crystal & space group & theory & remark & calculated bandgap energy [eV] & experiment \\
\hline
ScDySe$_{3}$ & Pnma, No. 62 & r2SCANh & 4f levels left out & 2.21 & - \\
SnPt$_{2}$Zn$_{2}$O$_{8}$ & Pm, No. 6 & r2SCAN & - & 1.13 & - \\
WCu$_{3}$SbTe$_{3}$ & R3m, No. 160 & HSE06 & - & 0.92 & - \\
Al$_{10}$NiMgTl$_{2}$F$_{36}$ & P$\bar{1}$, No. 2 & HSE06 & - & 6.54 & - \\
In$_{7}$Ge$_{2}$P$_{7}$ & R3m, No. 160 & r2SCAN+rVV10 & - & 0.00 & - \\
GeSe$_{2}$ & I4$_{1}$/a, No. 88 & r2SCAN+rVV10 & - & 1.55 & GeSe2 (P21/c): band gap 2.74 eV (at an unstated temperature) \\
ReIn$_{6}$O$_{12}$ & R$\bar{3}$, No. 148 & r2SCAN & - & 0.23 & - \\
Ga$_{12}$CdP$_{12}$S & R3, No. 146 & r2SCANh & - & 2.38 & - \\